{"compound": "magnesium zinc oxide (Mg₃Zn₅O₈)", "space_group": "Pm, #6", "method": "HSE06", "calculated bandgap energy [eV]": 3.2}
{"compound": "rubidium potassium gold bromide (RbKAuBr₄)", "space_group": "Pmmm, #47", "method": "PBEsol", "calculated bandgap energy [eV]": 0.0}
{"compound": "MgScRhPd", "system": "(110) film, about 11 Å thick, with Cd for the outermost Mg", "method": "r2SCAN", "calculated bandgap energy [eV]": 0.0}
{"compound": "titanium oxide (Ti₅O₂)", "system": "(001) slab, about 8 Å thick, with Hf for the outermost Ti", "method": "HSE06", "calculated bandgap energy [eV]": 0.0}
{"compound": "W-Ir compound WIr", "space_group": "Cmmm, #65", "method": "HSE06", "calculated bandgap energy [eV]": 0.0}
{"compound": "TeO₃", "space_group": "C2/m, #12", "system": "atomically thin sheet, 1 layer", "method": "N12-SX", "calculated bandgap energy [eV]": 4.7, "experiment": "bulk TeO3 (VF3-type rhombohedral (phase I, beta-TeO3), R-3c): band gap 3.25 eV (powder)"}
{"compound": "La-Ag-Cu compound La₂AgCu", "space_group": "Pmn2₁, #31", "method": "HISS+SOC", "calculated bandgap energy [eV]": 0.0}
{"compound": "iron silver oxide (FeAgO₄)", "space_group": "I4₁/a, #88", "method": "OFR2", "calculated bandgap energy [eV]": 0.0}